First-principles data

With r2SCAN+rVV10, we obtain for orthorhombic WCs₃PTe₃ [Pnma] a net spin moment of 0.00 μB per atom. Calculations on MgCdGe2P4 [I-4] with HSE06 yield a κL along the highest-κL direction (BTE, HSE06, 300 K) of 14.91 W/(m·K). Calculations on monoclinic Ni₄CoTa₂ [C2/m] (gap: HSE06, wavelength: 365, period: 100, width: 30, height: 150) with r2SCAN, with independent particles yield a film refractive index at 365 nm of 3.42 and a 365 nm k value of the film of 3.56. With r2SCAN, under hydrostatic pressure, we obtain for cubic lanthanum oxide a B (hydrostatic compression) of 119 GPa. Calculations on rhombohedral CdMgTe₂ [R3m] with r2SCAN+rVV10 yield a calculated E_gap of 1.85 eV. With r2SCAN, we obtain for antiperovskite Sc3InN [Pm-3m] a bulk elastic modulus of 113 GPa. Calculations on trigonal AlSiCN [P3m1] with PBEsol yield an E_f of -0.83 eV/atom. With r2SCAN, we obtain for Ca2NiCuH6 [Fm-3m] a reflectance difference between polarizations at 555 nm of 0 points. With r2SCAN+rVV10, we obtain for monoclinic KSbP₂S₆ [P2₁] a bulk elastic modulus of 19 GPa. With r2SCAN, we obtain for rhombohedral PtMgO₃ [R3̄] (temperature: 300) a highest principal lattice thermal conductivity (LTC) at 300 K from an r2SCAN phonon BTE calculation of 24.83 W/(m·K), a r2SCAN-BTE orientationally averaged lattice thermal conductivity at 300 K in the isotopically pure limit of 21.37 W/(m·K), a four-phonon contribution to the total scattering rate of heat-carrying phonons at 300 K (BTE, r2SCAN) of 4.2 %, a thermal-conductivity-weighted median phonon mean free path at 300 K from r2SCAN BTE calculations of 74.1 nm, a lattice thermal conductivity κa at 300 K from r2SCAN BTE calculations of 24.83 W/(m·K) and a κph(300 K) parallel to b from the Peierls–Boltzmann equation at the r²SCAN level of 24.83 W/(m·K). Calculations on Nb₂BS MAX phase (spin-orbit: if heavy) with phonons alone in r2SCAN, at 300 K yield a ρph(300 K) from r2SCAN with any SOC correction of 19.12 μΩ·cm and a conduction-electron mean free path at 300 K calculated with r2SCAN plus any correction for spin-orbit interaction of 7.3 nm. With r2SCAN, we obtain for Ba4CaSnNb2O12 [R-3m] a bulk elastic modulus of 136 GPa. Calculations on monoclinic NbIrTi₆O₁₆ [C2] with r2SCAN+U yield a bulk elastic modulus of 220 GPa. With r2SCAN, we obtain for trigonal Al₂Y₂Rb₂OS₆ [P3̄1m] a net spin moment of 0.00 μB per atom. Calculations on trigonal ZrBi₆Te₅ [P3̄m1] with r2SCAN+rVV10 yield a net spin moment of 0.00 μB per atom. With MPB, on r2SCAN with the gap of HSE06, we obtain for monoclinic AgGeAsSe₃ [Cc] a minimum waveguide pitch (two guides, λ = 1550 nm) of 964 nm. With Boltzmann equation in the hybrid HSE06, we obtain for rhombohedral K₃NaCaC₃N₆ [R3̄m] (temperature: 300) an average lattice thermal conductivity at 300 K (HSE06) of 1.36 W/(m·K), a lattice contribution to the thermal conductivity at 300 K, minimized over direction (Boltzmann equation, HSE06 hybrid functional) of 1.28 W/(m·K), a κph anisotropy ratio (max/min, 300 K, HSE06-BTE) of 1.10, a phonon ⟨Γ/ω⟩ at 300 K (HSE06, BTE) of 5.38 % and an off-diagonal share of the lattice thermal conductivity at 300 K in an HSE06 BTE calculation of 27.93 %. Calculations on monoclinic W₃V₂O₁₄ [P2₁/c] with r2SCAN+U yield a calculated E_gap of 1.85 eV. Calculations on ScVO4 [I41/amd] (temperature: 300) with Boltzmann equation in PET-MAD, on a structure that the potential relaxed and DFT didn't yield an orientationally averaged κph at T = 300 K from the BTE with MLIP force constants of 4.11 W/(m·K), a phonon thermal conductivity in the direction of highest conductivity at 300 K from Boltzmann transport calculations with an ML potential of 4.41 W/(m·K), a lowest directional lattice thermal conductivity at 300 K from the Boltzmann transport equation with a machine-learning interatomic potential of 3.96 W/(m·K), an anisotropy factor κ_lat(max)/κ_lat(min) at T = 300 K from the BTE with MLIP force constants of 1.11, a MLIP-BTE average κ_lat at 300 K with no isotope scattering of 4.12 W/(m·K) and an average phonon linewidth-to-frequency ratio at 300 K from the Boltzmann transport equation with a machine-learned interatomic potential of 3.58 %. Calculations on monoclinic BePO₂N [Cm] with r2SCAN yield a calculated E_gap of 6.14 eV. In the lab, VO2 (P21/c) shows a volume of 9.79 Å³/atom (diffraction). With r2SCAN, we obtain for VO2 [P42nm] a volume of 9.8 A^3/atom. With r2SCAN, we obtain for rhombohedral Nd₃O₄F [R3̄m] a shear modulus G of 52 GPa and a modulus of elasticity of 138 GPa. With r2SCAN+U, we obtain for trigonal CoCs₂TeO₆ [P3̄m1] (remark: the magnetic order is undecided) a maximum magnetic moment on an individual atom of 1.08 Bohr magnetons, a saturation magnetic polarisation Js of 0.06 T and a FM stabilisation energy against the most favourable competing order of 0.0 meV per magnetic atom. With r2SCAN+rVV10, we obtain for trigonal Zn₂Mg₅Se₇ [P3m1] a volume of 21.2 A^3/atom. Calculations on spinel MgIn2O4 [Fd-3m] (wavelength: 266, thickness: 1200, diameter: 40, bias: 3, gap: HSE06, bands: semilocal) with AMSET (on r2SCAN's bands) yield an electron drift mobility in the photodiode of 282.3 cm² V⁻¹ s⁻¹ and a μp in the photodiode of 8.1 cm² V⁻¹ s⁻¹. With r2SCAN with the gap of HSE06, with independent particles, we obtain for monoclinic Au₂Pd₅O₈ [C2/m] a 193 nm k value of the film of 1.35 and a film refractive index at 193 nm of 2.36. Calculations on orthorhombic Ni₂NaO₄ [Imma] with r2SCAN+U yield a Λ50 (r2SCAN+U phonon BTE, 300 K) of 31.1 nm and a 4-phonon to total scattering rate ratio τ_4ph⁻¹/τ_tot⁻¹ for heat-carrying modes (phonon BTE, r2SCAN+U, 300 K) of 2.9 %. With r2SCAN+U, we obtain for BaCuO2 [Cmcm] a shear modulus G of 32 GPa and a modulus of elasticity of 86 GPa. With Boltzmann equation in PET-MAD, on a structure that the potential relaxed and DFT didn't, with Ba's mass set to 87.6, we obtain for cubic KBaGeNbO₆ [F4̄3m] (temperature: 300, mass of: Ba, mass: 87.6) a coherence fraction κC/κL at 300 K (MLIP, BTE, one element's mass changed) of 7.00 %, a Γ_4ph/Γ_total of heat-carrying modes (300 K, MLIP-based BTE, modified mass for one element) of 4.0 %, a mean free path above which phonons carry half of the heat at 300 K (Boltzmann transport equation, machine-learned potential, altered mass for one element) of 16.4 nm, a κL along a at 300 K (MLIP + BTE, one element's mass changed) of 10.01 W/(m·K), a κL along b at 300 K (BTE, MLIP, one element's mass modified) of 10.01 W/(m·K) and a MLIP-based κph parallel to c at 300 K from the Peierls–Boltzmann equation, with one element assigned a different atomic mass of 10.01 W/(m·K). Calculations on Si11As4 [F-43m] (carriers: both) with a thermal average over PBEsol's bands (fitted to HSE06's, with spin-orbit coupling) yield an n-type conductivity effective mass from HSE06 bands of 0.269 m_e and a HSE06 hole conductivity mass m*_cond of 0.546 m_e. With r2SCAN+rVV10, we obtain for Tl2BaSnSe4 [P-421c] a bulk elastic modulus of 27 GPa. With r2SCAN+rVV10, we obtain for rhombohedral Sn₂Na₂Br₃Cl₃ [R3] an algebraically smallest principal piezoelectric strain constant under a polar-axis field of 21.3 pC/N and a maximum thickness-shear mode (TSM) coupling k² of 42.0 %.